Computed values

crystal & symmetry & functional & theoretical least direct gap [eV] & experimental value \\
\hline
chalcopyrite CuGaS2 & - & HSE & 2.15 & band gap = 2.43 eV (chalcopyrite) \\
tetragonal MgHgSn2P4 & I-4 & r2SCAN+rVV10 & 0.98 & - \\